First-principles data

Experimentally, unstrained Al2Se3 (Cc) has a volume of 24.63 Å³/atom (diffraction). Al2Se3 in Cc (-2% biaxial strain in the (001) plane) was studied in r2SCAN+rVV10, where its cell volume per atom equals 24.0 Å³ per atom. Measurements on unstrained MnB (Pnma) find a volume of 8.58 Å³/atom (diffraction). Within PBEsol, β-manganese monoboride (under biaxial strain of +1% in the (100) plane) is found to have a cell volume per atom of 8.2 Å³ per atom. Within r²SCAN, rhombohedral Ga₃Al₄P₃As₄ in R3m, No. 160 is found to have a cell volume per atom of 21.8 Å³ per atom. trigonal Y₃Sb₂Te in P3̄m1, No. 164 was studied in HSE06, where its cell volume per atom equals 29.5 Å³ per atom.